DFT results

Calculations on BaNb7O9 (space group P4/mmm, tetragonal) with DFT (PBEsol) yield a line resistivity at 8 nm linewidth and 300 K (square cross-section) of 44.2 μΩ-cm.
Calculations on ScTi4N5 (space group Immm) with DFT (r2SCAN) yield a percentage of the positive CTE contribution offset by negative-Grüneisen modes at room temperature (r2SCAN) of 0.00 % and a fully quasi-harmonic mean linear thermal expansivity at room temperature computed with r2SCAN of 7.9 ppm/K.
Calculations on BaY2ZnO5 (space group Pnma, orthorhombic) with r2SCAN with the gap of HSE06, with independent particles yield a maximum principal long-wavelength index of refraction of 1.99 and a WDD single-effective-oscillator energy E_o of 10.1 eV.
Calculations on gallium monoarsenide(311) surface with r2SCAN+rVV10 yield a surface energy per unit area of 1.04 J/m^2. Measurements on GaAs (F-43m) find a surface energy of 0.76 J/m² (single crystal, (110) face, double cantilever beam).
With r2SCAN+rVV10, we obtain for Hf3PSe3 (space group I4132) a formation enthalpy of -1.50 eV/atom.
With DFT (r2SCAN), we obtain for HfZr(10-10) surface (space group P-6m2, hexagonal) a surface energy per unit area of 1.94 J/m^2.
With DFT (r2SCAN), we obtain for SrZn2O3 (space group Pmn21) (temperature: 300) a κ_ph ∥ c (300 K, BTE, r2SCAN) of 5.58 W/(m K).
Calculations on CaCuV2O7 (space group P21/c, monoclinic) (temperature: 300) with r2SCAN+U yield a four-phonon scattering fraction for heat-carrying modes at room temperature from the Boltzmann transport equation with r2SCAN+U of 11.3 % and a thermal-conductivity-weighted median phonon mean free path Λ_50 at room temperature (Boltzmann transport, r2SCAN with Hubbard U) of 13.5 nm.
Calculations on Cu2ZnSiSeS3 (space group P1, triclinic) with DFT (r2SCAN) yield a mass per unit volume of 4.40 g/cc, a formation energy with respect to competing phases of 5 meV/atom and a crystal binding energy relative to isolated atoms of 3.79 eV/atom.
With a symmetry test for piezoelectricity, we obtain for Y3SbO7 (space group Cmcm, orthorhombic) a largest squared coupling factor of the longitudinal thickness mode of 0.0 %, a maximum longitudinal piezoelectric coefficient d_33 of 0.0 pC/N, an unsigned longitudinal piezoelectric modulus d in the c direction of 0.0 pC/N, a piezoelectric coefficient e_33 along the direction of its maximum of 0.00 C/m2, a max. clamped-film piezoelectric constant e31,f of 0.00 C/m2 and a largest g_33 over all crystal orientations of 0.0 mV m/N.
Calculations on Y2Ge (space group Cmcm, orthorhombic) with DFT (PBEsol) yield a compression modulus of 60 GPa.
With r2SCAN+U, we obtain for SrCu(TeO3)2 (space group C2/c, monoclinic) a formation enthalpy of -1.60 eV/atom.
With Boltzmann equation in r2SCAN, with Au's mass set to 107.9, we obtain for Au2InGaO4 (space group P-3m1, trigonal) (temperature: 300, mass of: Au, mass: 107.9) a share of κ_lat due to interband phonon tunnelling at room temperature (r2SCAN, Boltzmann equation, mass substitution on one element) of 1.79 %, a four-phonon contribution to the total scattering rate of heat-carrying phonons at room temperature with one element's mass modified (BTE, r2SCAN) of 10.8 %, a Λ_50 at room temperature (phonon BTE, r2SCAN, mass of one element changed) of 65.5 nm, a κ_ph,a (300 K, r2SCAN BTE, modified mass for one atomic species) of 10.42 W/(m K), a phonon thermal conductivity along the b axis at room temperature from r²SCAN Boltzmann transport calculations with the mass of one atomic species modified of 10.42 W/(m K) and a κ_L along c at room temperature (r2SCAN BTE, mass of one atomic species changed) of 21.47 W/(m K).
Calculations on AuGeAs (space group C2, monoclinic) (temperature: 300, grain: 20, mass of: Au, mass: 74.0) with Boltzmann equation in r2SCAN+rVV10, with Au's mass set to 74 yield a mean phonon thermal conductivity κ_ph for 20 nm grains at room temperature from the Boltzmann transport equation with r2SCAN force constants and an altered mass for one atomic species of 5.20 W/(m K).
With DFT (r2SCAN), we obtain for BaPd4Ga6 (space group P-6m2, hexagonal) a formation enthalpy of -0.59 eV/atom.
With vdW-DF-cx, we obtain for ditungsten trinitride (space group P63/mmc, hexagonal) a magnetization M of 0.00 μ_B/atom.
With DFT (r2SCAN), we obtain for barium tetrafluoroborate (space group C2/m, monoclinic) a formation enthalpy of -3.50 eV/atom.
With DFT (r2SCAN), we obtain for SrPdIn4(112) surface (space group Cmcm, orthorhombic) a work function of 3.76 eV.
With hybrid DFT (HSE06), we obtain for Sr5Nb4O15 (space group P-3c1, trigonal) a calculated energy gap of 4.39 eV. In the lab, it shows an optical gap of 4.04 eV (at an unstated temperature, from the onset of diffuse reflectance, on a powder).
Calculations on Sr2Pd4Sn3 (space group Cmce, orthorhombic) with DFT (r2SCAN) yield a G of 28 GPa and a Young's modulus (Y) of 76 GPa.
With r2SCAN+rVV10, we obtain for Mn3Fe(110) surface (space group Pmmm, orthorhombic) a surface energy per unit area of 2.09 J/m^2.
With r2SCAN, from the optical spectrum, we obtain for PuNi3-type YNi3 an ω_p,intra of 2.82 eV.
With GW (G0W0@r2SCAN), we obtain for GeSe2 (space group I-42d) (start: r²SCAN) a calculated energy gap of 2.96 eV. In the lab, GeSe2 (amorphous, glass) shows an optical gap of 2.24 eV (approximate).
Calculations on V5Se4 (space group C2/m) with DFT (r2SCAN) yield a magnetization M of 0.00 μ_B/atom.
With an optimally tuned hybrid with spin-orbit coupling, we obtain for BaSrO2 (space group R-3m, rhombohedral) a calculated energy gap of 4.70 eV.
Calculations on BaBS3 (space group P21/c) with G0W0@r2SCAN yield a calculated smallest vertical QP gap minus fundamental QP gap (G₀W₀ without e–h interaction) of 0.10 eV.
With DFT (r2SCAN), we obtain for Mg3ZnS4(331) surface (space group P-43m, cubic) a surface energy per unit area of 0.82 J/m^2.
Calculations on Ni3InSnSe2 (space group R-3m, rhombohedral) (wavelength: 633, thickness: 10) with DFT (PBEsol) yield a b* of 3, a CIELAB chroma of 4, a solar absorptance α_s (flat surface) of 47 %, a visible light transmittance of a film 10 nm thick of 25 %, a bandwidth of hyperbolic dispersion of 0.00 eV and a reflectance contrast between polarisations at 633 nm of 3 points.
Calculations on arsenopyrite-type RuSbTe (space group P21/c, monoclinic) with strained cells' levels (r2SCAN, without spin-orbit coupling) yield an electron deformation potential of 2.4 eV.
Calculations on the (0001) surface of DyFe4Be (space group P6/mmm) with DFT (r2SCAN) yield a surface energy per unit area of 1.93 J/m^2.
With r2SCAN, with independent particles, we obtain for Zr3SiO (space group Cmcm) a thin-film extinction coefficient (k) at λ = 365 nm of 2.36 and a thin-film refractive index (n) at λ = 365 nm of 2.55.
With DFT (r2SCAN), we obtain for GdCdSn(10-12) surface (space group P63/mmc, hexagonal) a work function of 3.89 eV.